DFT results

r2SCANh run on Sr7CaCu16Si8Se32 (P1) finished: volume = 23.4 Å³/atom
r2SCANh run on Zn8HfTi7N16 (P1) finished: volume = 12.1 Å³/atom
r2SCANh run on PbGa24Si7C8N24 (Cm) finished: volume = 11.2 Å³/atom
optB86b-vdW run on magnesium selenate (MgSeO4) (Cmcm) finished: volume = 12.2 Å³/atom
r2SCAN+rVV10 run on GaSiSb (P-3m1) finished: volume = 25.5 Å³/atom
r2SCAN+rVV10 run on Zr5TaSi4 (P4/m) finished: volume = 18.1 Å³/atom
r2SCAN run on Fe3Ni12Rh (P4/mmm) finished: volume = 11.0 Å³/atom
r2SCAN+rVV10 run on InGaAl2O6 (Cm) finished: volume = 10.7 Å³/atom
r2SCAN run on La3Pd4Si4 (Immm) finished: volume = 20.5 Å³/atom
r2SCAN run on YHf3Ir2 (Fd-3m) finished: volume = 20.9 Å³/atom
r2SCAN+rVV10 run on ZrSnO4 (I41/a) finished: volume = 11.4 Å³/atom
PBEsol run on YZr2Sn (Cmcm) finished: volume = 24.7 Å³/atom
r2SCAN run on Sc2CH2 (P-3m1) finished: volume = 10.8 Å³/atom
r2SCANh run on Ag4NiIr3(SO4)8 (P-1) finished: volume = 12.5 Å³/atom
HSE06 run on BaPbBi4Nb4O18 (Amm2) finished: volume = 14.4 Å³/atom
r2SCAN run on Sc5C2N2 (R-3m), no spin finished: volume = 13.8 Å³/atom
r2SCAN run on BaCu2O2 (I41/amd) finished: volume = 16.5 Å³/atom; vs lab value: volume = 16.48 Å³/atom (diffraction)
r2SCAN+rVV10 run on LiGd2S3 (C2/c) finished: volume = 20.9 Å³/atom
r2SCAN run on Chevrel-phase HgMo6Se8 finished: volume = 21.5 Å³/atom
r2SCAN run on ZrMnSi2 (Immm) finished: volume = 14.8 Å³/atom; vs lab value: volume = 14.72 Å³/atom (diffraction)
r2SCAN run on Tm2PdGe (P21/m) finished: volume = 21.8 Å³/atom
r2SCAN run on Ca2MgGe2 (C2/m) finished: volume = 24.0 Å³/atom
r2SCAN+U run on SrCaCo(PO4)2 (P-1) finished: volume = 12.6 Å³/atom
HSE06 run on petedunnite (CaZnSi2O6) (C2/c) finished: volume = 11.2 Å³/atom; vs lab value: volume = 11.10 Å³/atom (298 K, diffraction)